Calculated properties

Hg<sub>2</sub>ZnS<sub>2</sub>Se (P3m1), ε_[1-100] = -3%, uniaxial by PET-OMat-S (machine-learned potential) (remark: without LO-TO splitting) => highest optical phonon frequency at Γ 275 cm⁻¹
CsCl-type BeNi by RPBE (remark: without LO-TO splitting) => highest optical phonon frequency at Γ 472 cm⁻¹
hexagonal close-packed iridium, (0001)-plane biaxial strain: -2% by PET-MAD-S 1.6 (machine-learned potential) (remark: without LO-TO splitting) => highest optical phonon frequency at Γ 205 cm⁻¹
TaNb<sub>3</sub>Mo<sub>2</sub>C<sub>3</sub> (P3m1) by PET-OMat-S (machine-learned potential) (remark: without LO-TO splitting) => highest optical phonon frequency at Γ 630 cm⁻¹
2H beta-gallium(II) selenide, (0001)-plane biaxial strain: +0.8% by PBE+D3(BJ) (remark: without LO-TO splitting) => highest optical phonon frequency at Γ 300 cm⁻¹ [experiment: unstrained GaSe (hexagonal layered (beta), P63/mmc): highest zone-centre phonon = 306.4 cm⁻¹ (single crystal, Raman scattering)]
zeta-CrZn<sub>13</sub> by SevenNet-l3i5 (machine-learned potential) (remark: without LO-TO splitting) => highest optical phonon frequency at Γ 267 cm⁻¹
cadmium(II) sulfide (CdS) (P6<sub>3</sub>mc), same cell size and shape as CdSe by DFT (PBE) (remark: without LO-TO splitting) => highest optical phonon frequency at Γ 232 cm⁻¹ [experiment: CdS (F-43m): highest zone-centre phonon = 246 cm⁻¹ (film, 4.1 nm, 100 K, in situ resonant Raman)]
Co<sub>2</sub>PdGe (Fm-3m) by DFT (PBE) (remark: without LO-TO splitting) => highest optical phonon frequency at Γ 231 cm⁻¹
Sn<sub>3</sub>SeTe<sub>2</sub> (P-3m1), (0001)-plane biaxial strain: +2.4% by DFT (PBE) (remark: without LO-TO splitting) => highest optical phonon frequency at Γ 130 cm⁻¹
In3PSb2 (P3m1) by DFT (PBE) (remark: without LO-TO splitting) => highest optical phonon frequency at Γ 281 cm⁻¹
B1 yttrium monoselenide, (001)-plane biaxial strain: -2.4% by DFT (PBEsol) (remark: without LO-TO splitting) => highest optical phonon frequency at Γ 245 cm⁻¹
TiSiC2 (P3m1) by PET-OMat-S (machine-learned potential) (remark: without LO-TO splitting) => highest optical phonon frequency at Γ 779 cm⁻¹
aluminum nitride (AlN) by DFT (PBEsol) (remark: without LO-TO splitting) => highest optical phonon frequency at Γ 718 cm⁻¹ [experiment: AlN (F-43m): highest zone-centre phonon = 646 cm⁻¹ (film, infrared spectroscopic ellipsometry)]
CsCr<sub>2</sub>O<sub>6</sub> (Fd-3m) by PET-OMat-S (machine-learned potential) (remark: without LO-TO splitting) => highest optical phonon frequency at Γ 520 cm⁻¹
SiO2 (P6422), +1.5% biaxial strain in the (0001) plane by rigid-ion Morse (force field) (remark: without LO-TO splitting) => highest optical phonon frequency at Γ 1058 cm⁻¹ [experiment: unstrained SiO2 (P42/mnm): highest zone-centre phonon = 966.2 cm⁻¹ (Raman)]
KCdF3 (Pm-3m), on the lattice of KZnF3 by PBEsol+D3(BJ) (remark: without LO-TO splitting) => highest optical phonon frequency at Γ 742 cm⁻¹